First-principles data

HfTe$_{2}$O$_{6}$ (space group P2$_{1}$/c) by r²SCAN+rVV10 → volume 13.5 Å3/atom
V$_{3}$Na$_{8}$KO$_{3}$S$_{9}$ (space group Cc) by DFT (PBEsol) → volume 21.5 Å3/atom
WIr$_{2}$O$_{6}$ (space group P321) by r²SCAN+U → volume 10.7 Å3/atom
ordered Ba$_{0.25}$Sr$_{0.75}$O (space group R-3) by DFT (r2SCAN) → volume 18.2 Å3/atom
Ir4Ga5Al6 (space group R3) by DFT (r2SCAN) → volume 15.5 Å3/atom
SnCd$_{5}$Cs$_{2}$Se$_{8}$ (space group Cc) by r²SCAN+rVV10 → volume 32.0 Å3/atom
Sn$_{3}$PdTc$_{2}$Pa$_{3}$ (space group P-62m) by DFT (r2SCAN) → volume 21.4 Å3/atom
V$_{2}$TiC$_{3}$ (space group Immm) by DFT (r2SCAN) → volume 9.3 Å3/atom
Mn$_{2}$Pa (space group P6$_{3}$/mmc) by DFT (r2SCAN) → volume 17.2 Å3/atom
Ta$_{3}$Al$_{2}$CoSr$_{6}$O$_{18}$ (space group Immm) by r²SCAN+rVV10 → volume 11.7 Å3/atom
Th2SiH2S (space group P-3m1) by DFT (r2SCAN) → volume 17.9 Å3/atom
GeO$_{2}$ (space group P2/m) by hybrid DFT (HSE06) → volume 9.7 Å3/atom; vs experiment: GeO2 (P42/mnm): volume 9.21 Å³/atom (diffraction)
PdTlTe (space group Pnma) by DFT (r2SCAN) → volume 25.1 Å3/atom
KMoO2F (space group P3121) by r²SCAN+rVV10 → volume 13.0 Å3/atom
AlLaN$_{2}$ (space group P2$_{1}$2$_{1}$2$_{1}$) by DFT (PBEsol) → volume 13.7 Å3/atom
HgCdZn (space group Fmmm) by r²SCAN+rVV10 → volume 19.7 Å3/atom
CuAlO2 (space group I-4m2) by r²SCAN+U → volume 12.5 Å3/atom; vs experiment: CuAlO2 (R-3m): volume 10.04 Å³/atom (diffraction)
V$_{6}$Ca$_{10}$O$_{25}$ (space group P-6) by r²SCAN+U → volume 14.3 Å3/atom
Al$_{3}$Au$_{4}$ (space group R-3m) by DFT (r2SCAN) → volume 17.2 Å3/atom
BeLiF$_{3}$ (space group C2/c) by DFT (r2SCAN) → volume 9.4 Å3/atom
MgLi$_{2}$B$_{4}$ (space group R-3m) by DFT (r2SCAN) → volume 11.0 Å3/atom
CrN (space group P-6m2) by DFT (r2SCAN) → volume 8.5 Å3/atom; vs experiment: CrN (Fm-3m): volume 8.92 Å³/atom (diffraction)
AuK (space group P6$_{3}$/mmc) by r²SCAN+rVV10 → volume 32.6 Å3/atom
Hf3Ti2NbN6 (space group C2/m) by DFT (r2SCAN) → volume 10.8 Å3/atom